Computed values

rhombohedral Mg5SSeTe3 (R3m) / LDA / atomic volume: 29.3 Å³/atom
Hf3S2Se3Te (P3m1), -2.4% biaxial strain in the (0001) plane / r²SCAN+D3(BJ) / a-axis length: 3.650 Å / cell length c: 18.86 Å / ρ$_{calc}$: 7.360 g/cc / mean nearest-neighbour distance: 2.617 Å / shortest S–neighbor distance in the first coordination shell: 2.532 Å / maximum distance from S to its first-shell neighbors: 2.536 Å
SrV2O6 (C2/m), +0.8% biaxial strain in the (010) plane / r2SCAN / energy difference ΔE with respect to the unstrained lattice: 0.436 meV/atom / average in-plane stress (σ$_{xx}$ + σ$_{yy}$)/2 (tensile > 0): 0.676 GPa
Cd$_{2}$HgZnSe$_{4}$ (Cm), (001) in-plane biaxial strain of -1.6% / PBEsol (remark: without LO-TO splitting) / highest Γ-point phonon frequency: 214 1/cm
MgHg$_{3}$SeTe$_{3}$ (R3m), (0001) in-plane biaxial strain of -0.8% / r2SCAN / lowest zone-center optical phonon frequency (negative if imaginary): 15.68 1/cm
BaSiN$_{2}$ (I$\bar{4}$2d), (110) in-plane biaxial strain of +0.8% / RS-DDH / theoretical lowest direct band-gap energy E$_{dir}$: 3.887 eV [measured: unstrained BaSiN2 (Cmce): band gap = 4.1 eV (powder, diffuse reflectance)]
InAl$_{3}$AsP$_{3}$ (Amm2) / HSE06 / theoretical bandgap energy: 1.61 eV
LiAuSn (P6$_{3}$/mmc) / MACE-MPA-0 (machine-learned potential) / atomic volume: 19.6 Å³/atom [measured: volume = 19.01 Å³/atom (diffraction)]